DFT results

crystal & space group & system & theory & remark & result & measured \\
\hline
3R-copper aluminum oxide & - & +1.5% biaxial strain in the (10-10) plane & PET-OMat-S (machine-learned potential) & - & energy relative to the unstrained structure 6.161 meV atom⁻¹; direction-averaged in-plane stress σ$_{ip}$ (positive for tension) 6.240 GPa & - \\
Heusler InAu$_{2}$Y & - & - & vdW-DF2 & without LO-TO splitting & ω$_{max}$(Γ) 108 cm-1 & - \\
tin sesquioxide (Sn$_{2}$O$_{3}$) & No. 12 & +2% biaxial strain in the (001) plane & HSE06+D3(BJ) & - & lowest Γ-point phonon frequency excluding acoustic modes (imaginary reported as negative) 68.30 cm-1 & - \\
B$_{2}$CS & No. 122 & - & GGA-PBEsol & doubtful & static dielectric constant ε$_{0}$ 9.3 & - \\
ScIn3 & Fm-3m & - & HISS & - & V/N 24.4 Å³/atom & ScIn3 (Pm-3m): volume = 22.18 Å³/atom (diffraction) \\
Hg8S5Te3 & P3m1 & - & PET-MAD-S 1.6 (machine-learned potential) & - & formation enthalpy -0.19 eV/atom & - \\
AuIrTa & No. 44 & - & GGA-PBEsol & - & N(E) within ~0.2 eV of E$_{F}$ 0.473 states/eV per atom; Fermi velocity averaged over the Fermi surface 5.052 10⁵ m/s; G$_{Hill}$ 105.6 GPa; polycrystalline Young's modulus (Hill) 278.9 GPa; Drude plasma energy ħω_p averaged over directions 4.726 eV; product of resistivity and electron mean free path, averaged over directions 12.64 10⁻¹⁶ Ω m² & - \\
InNi$_{4}$Zr & No. 216 & - & MS-B86bl & - & formation enthalpy -0.40 eV/atom & - \\
BaLi$_{2}$GeO$_{4}$ & No. 121 & - & TASK & - & calculated smallest valence-to-conduction band gap at the same k-point 6.135 eV & - \\
ordered Ba$_{2.5}$Ca$_{0.5}$SiO & No. 44 & - & GGA-PBEsol & - & V/N 27.9 Å³/atom & - \\
SnPd$_{2}$Nb & No. 225 & - & r²SCAN & - & ρ 10.30 g/cm3; mean distance to the closest neighbouring atom 2.811 Å; lattice parameter along the a axis 6.492 Å; average of the 8 shortest interatomic distances from the Nb site 2.811 Å & - \\
Sb$_{4}$O$_{7}$ & No. 2 & - & GGA-PBEsol & - & static dielectric constant ε$_{0}$ 30.4 & - \\
SnPb$_{2}$Mg$_{2}$S$_{5}$ & No. 160 & at 3 GPa & HSE & - & calculated smallest valence-to-conduction band gap at the same k-point 1.136 eV & - \\
In5P4Sb & Cm & +3% uniaxial strain along [100] & r²SCAN & - & energy relative to the unstrained structure 7.377 meV atom⁻¹; stress along the uniaxial loading direction (positive for tension) 2.872 GPa & - \\
PbNiHf & No. 216 & - & r²SCAN & - & lattice parameter along the a axis 6.154 Å; ρ 12.66 g/cm3; mean distance to the closest neighbouring atom 2.665 Å & - \\
CdSr$_{4}$ & No. 221 & - & HSE & - & V/N 54.9 Å³/atom & - \\